formula; symmetry; case; experiment; method; remark; result
CuZnHgBSe4; I-4, #82; -0.5% uniaxial strain along [100]; -; GGA-PBEsol; -; atomic volume 21 Å^3/atom
ZrMo2SiC4; P3m1, #156; -; -; HSE; doubtful: it includes the strain energy of another functional's geometry; ΔEf 0.1 eV atom⁻¹
Ba2BiPO2Te3; Cm, #8; -; -; GGA-PBEsol; -; average electron effective mass 0.24 m0
intermetallic VMnPd6; P4/mmm, #123; at 10 GPa; -; PBEsol+SOC; -; "near-Fermi-level density of states (DOS, window half-width ≈ 0.2 eV) 0.638 states/eV per atom; maximum site-projected spin moment 3.812 Bohr magnetons; largest single-atom μ_orb (magnitude) 0.012 Bohr magnetons"
Hf2W2C3; C2/m; -; -; GGA-PBEsol; -; atomic volume 12 Å^3/atom
CH3BCl5NSi; P21/m, #11; -; -; rVV10; doubtful; average electron effective mass 2.88 m0
CdSn2S3 (cadmium tin sulfide); I4/mmm, #139; I4/mmm order; -; r²SCAN; -; near-Fermi-level density of states (DOS, window half-width ≈ 0.4 eV) 0.061 states/eV per atom
W8Re; I4/mmm; -; -; PET-OMat-S (machine-learned potential); -; atomic volume 16 Å^3/atom
Pt6InGe (platinum indium germanide); Fmmm, #69; -; -; BEEF-vdW; -; calculated band gap Eg 0.0 eV
BaSnCl4; P4/mmm; -; -; r²SCAN; -; average electron effective mass 0.46 m0
Ti4SnSiC2; P-6m2, #187; -; -; GGA-PBEsol; -; atomic volume 14 Å^3/atom
Na2CdSiSe4; I-42m, #121; -; -; r²SCAN; -; ΔEf -0.9 eV atom⁻¹
VTe2 (vanadium telluride); P63mc, #186; -; -; rev-vdW-DF2; -; "near-Fermi-level density of states (DOS, window half-width ≈ 0.2 eV) 0.664 states/eV per atom; spin polarisation near the Fermi level -1.25 %; maximum site-projected spin moment 0.782 Bohr magnetons"
S; I4/mmm, #139; -; -; HSE06+D3(BJ); -; lowest optical phonon frequency at Γ (imaginary shown as negative) 204.6 cm⁻¹
B20 CrGe; P213; -; -; LDA; -; magnetic moment 0.4 μ_B/atom
HgGaSSe; P63mc, #186; -; -; r2SCAN+D3(BJ); -; atomic volume 24 Å^3/atom
intermetallic Sc3Cd2In; P4/mmm, #123; -; -; BEEF-vdW; -; atomic volume 23 Å^3/atom
La2YIn3S6 (lanthanum yttrium indium sulfide); C2/m, #12; -; -; r²SCAN; -; atomic volume 28 Å^3/atom
Cs2InH5 (cesium indium hydride); P4/mmm, #123; -1% uniaxial strain along [110]; -; LDA; -; calculated band gap Eg 1.2 eV
C; C2/m, #12; -1% uniaxial strain along [100]; unstrained C (Fd-3m): volume 5.67 Å³/atom (293 K, diffraction); vdW-DF2; -; atomic volume 6 Å^3/atom
Mg2Hg3Te5 (magnesium mercury telluride); I-4m2, #119; -; -; r²SCAN; -; B0 39 GPa
C4H11NO2Se; Pmn21, #31; -; -; r2SCAN+rVV10; -; directional harmonic mean hole mass ⟨1/mh*⟩⁻¹ 1.386 m0
ScNiBi2; P4/nmm; -; -; GGA-PBEsol; -; near-Fermi-level density of states (DOS, window half-width ≈ 0.2 eV) 0.635 states/eV per atom
antiperovskite Y3TlC; -; -; -; PET-OMat-S (machine-learned potential); -; "polycrystalline shear modulus in the Voigt-Reuss-Hill approximation 63.86 GPa; VRH Young's modulus 149.5 GPa; c11 167.5 GPa; c12 29.83 GPa; c44 60.73 GPa; Poisson's ratio (Voigt–Reuss–Hill average) 0.171"